* Sr2Br3I in P-6m2: GW (G0W0 from LDA) computed Eg 5.29 eV
* tetragonal potassium calcium iodide (KCaI3) in P4/mbm, no. 127: HSE06@PBE computed Eg 4.53 eV
* alpha-Sr3P2O8 in R-3m: PBE0 computed Eg 8.28 eV
* Mo3ReS8 in P-6m2: PBEsol+D3(BJ)-ATM computed Eg 0.00 eV
* Ni2GaBi in Pmn21, +1.6% biaxial strain in the (001) plane, other dimensions held: revPBE computed Eg 0.00 eV
* InGaTe2, 2D form: PBEsol+D3(BJ) computed Eg 1.45 eV
* ReO3-type molybdenum trioxide in Pm-3m, no. 221: LAK computed Eg 0.29 eV; vs measured: MoO3 (orthorhombic alpha-MoO3, Pnma): band gap = 3.2 eV
* tetragonal zirconia (ZrO2) in P4_2/nmc, no. 137: GW (G0W0 from PBE) computed Eg 5.51 eV; vs measured: band gap = 5.8 eV (tetragonal)